First-principles data

| Crystal | Symmetry | Theory | Remark | Result | expt. |
|---|---|---|---|---|---|
| Ge4WO11 | P-1 | HSE | - | calculated minimum direct band gap 4.03 eV; calculated band gap with SOC 4.01 eV | - |
| monoclinic Na6Ho8O12(O2)3 | P21/c | r2SCAN0 | 4f levels left out | calculated minimum direct band gap 6.05 eV | - |
| Ba6N2Se3 | R-3c | HSE | - | calculated minimum direct band gap 2.60 eV; density 5.38 g/cc; E_hull (compound itself excluded from the hull) 12 meV atom⁻¹ | - |
| tetragonal CaSO4 | I-42m | HSE | - | calculated minimum direct band gap 8.49 eV | - |
| rhombohedral NaTlO2 | R-3m | HSE | - | calculated minimum direct band gap 1.95 eV | - |
| CuHg2GaTe4 | I-42m | HSE | - | calculated minimum direct band gap 0.59 eV | - |
| cubic K3SbS3 | P213 | HSE | - | calculated minimum direct band gap 3.65 eV | - |
| MgZn4S5 | I-4 | HSE | - | calculated minimum direct band gap 3.64 eV | - |
| trigonal GeAs | P-3m1 | HSE | - | calculated minimum direct band gap 0.54 eV | GeAs (monoclinic layered, C2/m): band gap 0.8 eV (single crystal, 77 K, scanning tunnelling spectroscopy) |
| rhombohedral Ba2La2TiNb2O12 | R-3 | r²SCAN | - | calculated minimum direct band gap 3.60 eV | - |
| KAu3SnSi2Te6 | P312 | r2SCAN+rVV10 | - | calculated minimum direct band gap 1.27 eV | - |
| cubic Ca3Sc2Ge3O12 | Ia-3d | HSE | - | calculated minimum direct band gap 5.54 eV | - |
| ilmenite-type ZnSnO3 | R-3 | HSE | - | calculated minimum direct band gap 3.50 eV; density 6.75 g/cc; E_hull (compound itself excluded from the hull) 60 meV atom⁻¹ | optical gap 3.7 eV (at an unstated temperature, by optical absorption) |
| monoclinic PtHfO4 | P2/c | HSE | - | calculated minimum direct band gap 2.97 eV | - |
| tetragonal Li2SrGeTe4 | I-42m | HSE06+D3 | - | calculated minimum direct band gap 0.59 eV; density 5.04 g/cc | - |
| tetragonal ordered Hf0.5Zr0.5O2 | P-4m2 | r²SCAN | - | calculated minimum direct band gap 4.94 eV | - |